Experiment gives Mg2SiO4 (forsterite, Pnma) a thermal conductivity of 3.3 W/(m K) (ceramic). At the Boltzmann equation in r2SCAN level, gamma-Mg₂SiO₄ shows a wave-like tunneling fraction of the lattice thermal conductivity at 300 K calculated with r2SCAN of 1.95 %, a lattice thermal conductivity anisotropy ratio κ_max/κ_min at 300 K (BTE, r2SCAN) of 1.00, a lattice contribution to the thermal conductivity along the least conducting axis at 300 K, calculated by solving the BTE with the r²SCAN functional of 33.37 W m⁻¹ K⁻¹, a mean phonon Γ/ω (r2SCAN, 300 K) of 0.8 % and a mean κ_lat at T = 300 K obtained by solving the phonon Boltzmann equation with r2SCAN force constants of 33.37 W m⁻¹ K⁻¹. At the r2SCAN+rVV10 level, Al₂InP₃ (space group Cc, #9) shows a rigidity modulus of 45 GPa and an E-modulus of 114 GPa. At the HSE06 hybrid DFT level, irarsite (IrAsS) (space group P2₁3, #198) shows a calculated minimum direct band gap of 2.91 eV and a calculated band gap with SOC of 2.34 eV. At the r2SCAN meta-GGA level, the (210) surface of GaAuLi₂ (space group F4̄3m, #216) shows a WF of 3.5 eV. At the r2SCANh level, Sr2AlNbO6 (space group Fm-3m) shows a net magnetic moment μ of 0.0 Bohr magnetons per atom. According to r2SCAN meta-GGA, GaS (space group R3m, #160) has a r2SCAN electron-phonon coupling constant λ at a doping of 0.05 holes per atom of 0.259, an Allen–Dynes log-average phonon frequency (0.05 holes/atom, r2SCAN) of 14.9 meV, a r2SCAN-based critical temperature for superconductivity in anisotropic theory under p-type doping of 0.05 holes per atom of 0.0 K and a r2SCAN superconducting transition temperature at a doping of 0.05 holes per atom of 0.0 K. At the r2SCAN+rVV10 level, the (100) surface of Al₄CuCa (space group Cmcm, #63) shows a surface energy per unit area of 1.2 J/m². According to r2SCAN+DMFT at 600 K with J = 1.1 eV and a fixed double counting, Heusler GaMnCo₂ (space group Fm3̄m, #225) (j: 1.1, double counting: fixed, bands: r2scan, kelvin: 600) has a relative change in resistivity for a tenfold reduction in the assumed scattering rate of 16 %, a S²σ (paramagnetic, DMFT, T = 600 K) of 1.2 μW/(cm K²) and a paramagnetic-state electron thermal conductivity at 600 K from dynamical mean-field theory of 9.2 W m⁻¹ K⁻¹. According to r2SCAN+D4, HgSb₂ (space group P3̄m1, #164) has a formation energy of 0.1 eV atom⁻¹. In the lab, InI (Cmcm) shows a volume of 37.35 Å³/atom (diffraction). According to r2SCAN+rVV10, InI (space group Cmcm, #63) has a cell volume per atom of 36 Å³ per atom. According to an optimally tuned hybrid with spin-orbit coupling, SrN₆ (space group Fddd, #70) has a calculated bandgap energy of 6.7 eV. At the r2SCAN meta-GGA level, perovskite GaDyO₃ shows a density of 8.48 g/cm^3 and an energy relative to the most stable decomposition products of 25 meV atom⁻¹. At the r2SCAN meta-GGA level, Cd₂Ge₂AsP₃ (space group C2, #5) shows a cell volume per atom of 23 Å³ per atom. At the r2SCAN+U level, Na2Cu5Ge4O14 (space group P-1) shows a rigidity modulus of 32 GPa and an E-modulus of 81 GPa. At the G₀W₀@r2SCAN (with r2SCAN's spin-orbit coupling added) level, ZnMg₄O₅ (space group C2/m, #12) shows a calculated G0W0+SOC direct band gap of 7.08 eV and a smallest vertical gap minus band gap by single-shot GW including spin-orbit effects of 0.54 eV. At the HSE06 hybrid DFT level, CuZn2GaTe4 (space group I-42m) (remark: with a line 92% as strong at 175 cm⁻¹) shows a strongest IR-active phonon frequency from the HSE06 hybrid functional of 203 cm-1. At the r2SCAN+rVV10 level, SnPb₂SrTe₄ (space group R3̄m, #166) shows a rigidity modulus of 26 GPa and an E-modulus of 65 GPa. According to r2SCAN with the gap of HSE06, with independent particles, Ba4SrO5 (space group R-3m) has an Im(ñ) of the film at 193 nm of 0.39 and a film refractive index at 193 nm of 2.25. At the r2SCAN meta-GGA level, hexagonal NiAgO₂ (space group P6₃/mmc, #194) shows a net magnetic moment μ of 0.2 Bohr magnetons per atom. At the r2SCAN+U level, MnZr2O6 (space group C2/m) shows a K0 of 220 GPa. According to r2SCAN meta-GGA, Zr5Cd3 (space group P4/mmm) has a cell volume per atom of 22 Å³ per atom. According to r2SCAN+rVV10, from the Fermi surface, Rh₂KAs₂ (space group I4/mmm, #139) has an average plasma frequency ωp of 3.45 eV. At the HSE06 hybrid DFT level, Rb₂As₃ (space group Fmmm, #69) shows a calculated minimum direct band gap of 0.96 eV, a calculated band gap with SOC of 0.95 eV and a density of 3.60 g/cm^3. According to strained cells' levels (r2SCAN, without spin-orbit coupling), BeCd₄Te₅ (space group I4̄, #82) has an electron deformation potential of 5.5 eV. According to HSE06, with r2SCAN's spin-orbit correction, In₂ZnSiN₄ (space group I4̄2m, #121) has a calculated photodiode band gap of 2.11 eV. According to r2SCAN+rVV10, Nb₂SrRbO₆ (space group P4/mmm, #123) has a lowest principal plasma energy of 3.78 eV, a middle principal plasma frequency normalised by the highest of 0.97, a planar-surface αs of 53 %, a daylight transmittance at a film thickness of 10 nm of 98 %, a quasi-static Q_LSPR (−ε1/ε2) at 633 nm of 0.00 and a R(633 nm) of 0.00 %. According to r2SCAN meta-GGA, the (101) surface of AgGaS₂O₈ (space group C2/m, #12) has a surface energy per unit area of 0.4 J/m². When BiSr3N (Pm-3m) is measured, the band gap is 0.89 eV (powder, diffuse reflectance). At the HSE06 hybrid DFT level, antiperovskite BiSr₃N shows a calculated minimum direct band gap of 0.94 eV. According to rev-vdW-DF2, Mg2Al2Te2Se3 (space group P-3m1) has a calculated bandgap energy of 1.7 eV. At the r2SCAN meta-GGA level, SrCuScTe3 (space group Pnma) shows an ε_elec from r2SCAN of 9.66. At the r2SCAN meta-GGA level, double perovskite ScCa₂SbO₆ shows an ε_elec from r2SCAN of 3.89. At the HSE06 hybrid DFT level, ZnMg₃O₄ (space group Pm3̄m, #221) (temperature: 300) shows a c-axis κl at T = 300 K obtained by solving the BTE at the HSE06 level of 22.16 W m⁻¹ K⁻¹.